cubic zirconium(IV) oxide, at 12 GPa by PBEsol → mean atomic volume 10.3 Å3/atom [expt.: ZrO2 (Fm-3m) at ambient pressure: volume 10.99 Å³/atom (diffraction)]
Cd5PbS6 (space group Cm) by r²SCAN → ⟨d⟩ from the Pb site to its 4 NNs 2.818 Å
Mo₄SSe₇ (space group Pm), +2% uniaxial deformation along [100] by rVV10 → computed band gap 0.70 eV
WMoS₄ (space group Pm), +1% equibiaxial strain in (001), other strain components zero by PBE+D3(BJ) → average nearest-neighbor distance ⟨dNN⟩ 2.408 Å, smallest first-neighbour distance of sulfur 2.405 Å, longest S–neighbour distance in the first coordination sphere 2.415 Å
Pb₂MgMoO₆ (space group I4/m), (001) plane strained biaxially by -1% by LDA → E(ε) − E(0) 1.625 meV atom⁻¹, mean in-plane normal stress in the tension-positive convention -2.182 GPa
ZnP4 (space group P21/c) by r²SCAN → B0 67 GPa
Ca₂AlAsO₆ (space group Fm3̄m), at 6 GPa by r²SCAN → computed smallest direct gap 3.225 eV
MoP (space group P-6m2) by revPBE → density of states within about 0.2 eV of the Fermi energy 0.383 states/eV per atom, ⟨vF⟩ 6.297 10⁵ m/s
TaNbIr₂ (space group P4/mmm) by PBE → density of states within about 0.2 eV of the Fermi energy 0.770 states/eV per atom
rock-salt lead monoselenide (space group Fm3̄m), +1% uniaxial deformation along [110] by GFN1-xTB (tight binding) → E(ε) − E(0) 0.529 meV atom⁻¹, uniaxial tensile stress (negative in compression) 0.691 GPa
MgZnSiO₄ (space group Imma), +1.2% uniaxial deformation along [010] by r²SCAN → E(ε) − E(0) 1.065 meV atom⁻¹, uniaxial tensile stress (negative in compression) 3.076 GPa
Ni2Si (space group Fm-3m) by PBE → formation energy per atom -0.40 eV atom⁻¹ [expt.: Ni2Si (Pnma): formation enthalpy -33.5 kcal/mol (298 K)]
SnSi4CGe4 (space group R3m) by r²SCAN → formation energy per atom 0.30 eV atom⁻¹
cubic barium metatitanate, in the PbTiO₃ lattice by revPBE → computed smallest direct gap 1.926 eV [expt.: unstrained BaTiO3 (Pm-3m): band gap 3.41 eV (thermal gap from high-temperature equilibrium conductivity (above 600 C), conductivity minimum vs PO2)]
Sc₂InGaAl₂N₆ (space group C2), C2-type order, 71% pairs of dissimilar atoms by PET-OMat-S (machine-learned potential) → mean atomic volume 10.5 Å3/atom
InAlSb₂ (space group P4̄m2), +2% equibiaxial strain in (110), other strain components zero by PBE (remark: doubtful: the gap is so narrow that the bands may be inverted) → hole eff. mass (directional harmonic avg.) 0.044 m_e